Calculated properties

WSn₂ (space group P6₂22)
functional: DFT (PBE)
heat of formation: 0.52 eV atom⁻¹

WC-type niobium nitride, biaxially strained by +0.5% in the (0001) plane
functional: PET-MAD-S 1.6 (machine-learned potential)
atomic volume: 11.1 Å³/atom
experimental value: unstrained NbN (P-6m2): volume = 10.44 Å³/atom (diffraction)

WSeTe, free-standing 2D crystal
functional: DFT (PBE)
computed lowest direct band-gap energy E_dir: 1.351 eV

Hf2ZrTiO8 (space group Pm), +3% biaxial strain in the (001) plane
functional: MACE-MPA-0 (machine-learned potential)
ΔE vs. the undeformed cell: 9.227 meV per atom
direction-averaged in-plane stress σ_ip (positive for tension): 4.042 GPa

YScO3 (space group P63/mmc)
functional: PET-MAD-S 1.6 (machine-learned potential)
atomic volume: 13.5 Å³/atom

Al7As4Sb3 (space group R3m)
functional: DFT (PBE)
average electron effective mass: 0.09 m₀

PtAgCuAl (space group Pmmm), under uniaxial strain of +1.6% in the [010] direction
functional: r2SCAN meta-GGA
first-shell Pt bond distance (max.): 2.872 Å
strain averaged over the two transverse directions: -0.691 %

Al₂CoCu (space group P4/mmm)
functional: PET-OMat-S (machine-learned potential)
modulus of rigidity (Hill average): 66.29 GPa
E_VRH: 171.8 GPa
elastic stiffness c11: 192.7 GPa
elastic stiffness c12: 115.9 GPa
elastic stiffness c13: 120.9 GPa
elastic stiffness c33: 164.0 GPa